Simulation summary

1. Cd₄MgTe₅ (space group #160), [1-100] axis strained uniaxially by +0.75%: DFT (LDA) volume 33.5 Å³ per atom
2. In₃AlN₂PAs (space group #8): DFT (r2SCAN) volume 19.5 Å³ per atom
3. MoV₂N₃ (space group #155): r2SCAN-L volume 9.1 Å³ per atom
4. scheelite-type barium molybdate, [100] axis strained uniaxially by +1.6%: DFT (PBEsol) volume 16.4 Å³ per atom [experiment: unstrained BaMoO4 (I41/a): volume 16.67 Å³/atom (298 K, diffraction)]
5. ZnBeSeTe (space group #160): DFT (r2SCAN) volume 22.7 Å³ per atom
6. magnesium nitride (space group #167), P = 16 GPa: DFT (LDA) volume 10.5 Å³ per atom
7. Zn₂Mg₂S₃Te (space group #156), P = 6 GPa: DFT (PBEsol) volume 21.1 Å³ per atom
8. Zn₂GeTe₄ (space group #121), [100] axis strained uniaxially by -1.5%: DFT (r2SCAN) volume 30.8 Å³ per atom
9. Cu2ZnGeTe4 (space group I-4), +0.5% biaxial strain in the (110) plane: HISS volume 27.3 Å³ per atom
10. calcium pyrotantalate (space group #2): r2SCAN+rVV10 volume 14.6 Å³ per atom [experiment: Ca2Ta2O7 (Fd-3m): volume 12.67 Å³/atom (diffraction)]
11. AgInZrSe3 (space group P21/m): r2SCAN+rVV10 volume 24.9 Å³ per atom
12. rocksalt zinc oxide (space group #225), [001] axis strained uniaxially by -0.75%: rigid-ion Morse (force field) volume 9.0 Å³ per atom [experiment: unstrained ZnO (P63mc): volume 11.80 Å³/atom (diffraction)]
13. SnHf₂ (space group #65): HISS+SOC volume 21.5 Å³ per atom
14. Ga4CN2O (space group I-42m): HSE12s volume 11.6 Å³ per atom
15. Zn₂HgMg₂Te₅ (space group #160): DFT (PBEsol) volume 31.4 Å³ per atom
16. Ga5PBi2Sb2 (space group R3m): PET-OMAD-S (machine-learned potential) volume 27.9 Å³ per atom
17. Ga₂SeS (space group #156): HSE06+D3 volume 23.6 Å³ per atom
18. CuIr₄Ta₃ (space group #47): r2SCAN+SOC volume 15.2 Å³ per atom
19. Sc₂SbSe (space group #123): DFT (LDA) volume 21.8 Å³ per atom
20. nickel monosilicide (space group #194): BEEF-vdW volume 15.7 Å³ per atom [experiment: NiSi (Pnma): volume 12.10 Å³/atom (diffraction)]
21. Pb₂SeTe (space group #166), (0001) in-plane biaxial strain of -3%: HISS+SOC volume 30.5 Å³ per atom
22. CaTa2O6 (space group C2/m): PET-OMAD-S (machine-learned potential) volume 13.7 Å³ per atom [experiment: CaTa2O6 (Pnma): volume 12.41 Å³/atom (diffraction)]
23. In₂MgGeN₄ (space group #121), (100) in-plane biaxial strain of -1%: hybrid DFT (HSE06) volume 13.4 Å³ per atom
24. InCdPSe (space group #160): DFT (PBEsol) volume 26.6 Å³ per atom
25. MgCdSnS3 (space group P3m1): DFT (r2SCAN) volume 20.9 Å³ per atom
26. AlGa₂As₃ (space group #36): DFT (r2SCAN) volume 22.8 Å³ per atom
27. Ti2Pb (space group Cmcm): SG4 volume 18.6 Å³ per atom
28. CuAsS (space group #164), (10-10) in-plane biaxial strain of -2.4%: MS0 volume 18.7 Å³ per atom [experiment: unstrained CuAsS (Pnma): volume 19.35 Å³/atom (298 K, diffraction)]
29. ZnAuTi (space group #194): DFT (PBEsol) volume 15.8 Å³ per atom
30. yttrium diselenide (space group #12): MS1 volume 27.0 Å³ per atom
31. Zn₄CuPdLa₂ (space group #38): vdW-DF2 volume 22.1 Å³ per atom
32. Na2HfCl4Br2 (space group I4/m): DFT (PBEsol) volume 28.2 Å³ per atom